First-principles data

According to hybrid DFT (HSE06), CsGeB3O7 [Pna21] has an a-axis lattice constant of 9.615 Å, a b lattice parameter of 10.103 Å and a cell length c of 7.028 Å. Measurements on it find a = 9.542, b = 9.823, c = 7.009 Å (293 K, diffraction, on the paper's own axes). According to vdW-DF-cx, Cs2ZnGe3Te8 [P212121] has an a-axis lattice constant of 8.121 Å, a b lattice parameter of 12.911 Å and a cell length c of 18.717 Å. In experiments on it, a = 8.134, b = 13.114, c = 18.826 Å (293 K, diffraction, on the paper's own axes). At the optB88-vdW level, huntite-type gadolinium iron borate shows an a-axis lattice constant of 9.623 Å and a cell length c of 7.615 Å. Experiment gives GdFe3(BO3)4 (R32) a = 9.52, c = 7.544 Å (297 K, diffraction). According to r2SCANh, kieserite-type FeSO4·H2O has an a-axis lattice constant of 6.978 Å, a b lattice parameter of 7.633 Å, a cell length c of 7.595 Å and a ∠(a, c) of 115.94 °. In experiments on it, a = 7.086, b = 7.55 Å (295 K, synchrotron powder X-ray diffraction, on the paper's own axes).